GGA-PBE gives FeB-type MnB (+2% strain applied along the [100] axis) a distance from Mn to its farthest first-shell neighbor of 2.219 Å and an average transverse strain of -0.508 %.

PET-OMat-S (machine-learned potential) predicts that NbHfO4 in Cmmm has a V/N of 12.6 Å^3/atom.

r2SCAN meta-GGA gives L12 Pd3Sn in Pm-3m (+1% strain applied along the [111] axis) a calculated band-gap energy of 0.00 eV.

PBE+D3(BJ) gives Sb2STe2 in R3m (+0.5% (0001) biaxial strain) a V/N of 28.6 Å^3/atom.

HSE06@PBE gives GeSi3O8 in P321 a calculated smallest direct gap of 6.501 eV.

PET-MAD-S 1.6 (machine-learned potential) predicts that K2PdBr4 (potassium palladium bromide) in P4/mmm has a formation energy from the elements of -1.46 eV/atom. When it is measured, the formation enthalpy is -908.8 kJ/mol.

GGA-PBEsol predicts that CdInGaSe4 (cadmium indium gallium selenide) in I-4 has a V/N of 27.0 Å^3/atom.

GGA-PBEsol gives Li2AgCd in F-43m a V/N of 16.9 Å^3/atom.

SevenNet-l3i5 (machine-learned potential) gives Cu2SnS3 in Cm (Cm order) a formation energy from the elements of -0.29 eV/atom. As measured, Cu2SnS3 (phase not stated) has a formation enthalpy of -0.45567 eV/atom (298 K, from measured reaction enthalpy plus reference data).

GLLB-SC predicts that rutile SnO2 in P42/mnm (-3% uniaxial strain along [001], other dimensions held) has a calculated smallest direct gap of 3.519 eV. In the lab, unstrained SnO2 (P42/mnm) shows a band gap of 3.6 eV (300 K, optical).

GGA-PBE predicts that Ru3PtRh2 intermetallic in P3m1 (-1% (0001) biaxial strain) (remark: doubtful: it includes the strain energy of another functional's geometry) has a strain energy E_s of 27.20 meV atom⁻¹.

HSE06@PBE gives double perovskite Ba2ZnMoO6 (-2.25% biaxial strain in (001), no Poisson relaxation) a calculated band-gap energy of 4.06 eV.